Calculated properties

Compound, Space group, Theory, Result, lab value
Si2(CN2)N2, No. 41, r2SCAN meta-GGA, density 2.23 g/cm³; energy above competing phases 85 meV/atom; cohesive energy 5.93 eV/atom, -
KCu2TaSe4, Ama2, r²SCAN+rVV10, energy of formation -0.83 eV per atom, -
Ca7As3 (calcium arsenide), No. 186, r2SCAN meta-GGA, energy above competing phases 33 meV/atom, -
C3H4O2Se, No. 2, r²SCAN+rVV10, density 2.10 g/cm³; cohesive energy 4.47 eV/atom, -
Li5Al2Mo3O10, Cmc21, r²SCAN+U, volume 9.2 Å³ per atom, -
NpOsPt intermetallic, No. 8, GGA-PBE, volume 18.4 Å³ per atom, -
Bi2MnGaO6, Cm, r²SCAN+U+rVV10, calculated least direct gap 0.23 eV, -
ZrMnRu2, Fm-3m, r2SCAN meta-GGA, largest atomic moment 3.79 μB; magnetisation 0.00 T; size of the spin polarisation at Fermi level 0.0 %; lead of parallel spins over the best other order -41 meV per magnetic atom, -
Rb2MnCl4 (rubidium manganese chloride), No. 55, r2SCAN meta-GGA, net moment 0.00 μB per atom, -
RbBa2IO6, No. 11, GGA-PBE, net moment 0.00 μB per atom, -
liberite (Li2BeSiO4), -, HSE06 hybrid DFT, volume 8.8 Å³ per atom, volume = 8.88 Å³/atom (diffraction)
Hf3W2Co3B (hafnium tungsten cobalt boride), No. 193, GGA-PBE, density 13.55 g/cm³; energy above competing phases 170 meV/atom; cohesive energy 6.61 eV/atom; states at Fermi level 0.84 per eV per atom, -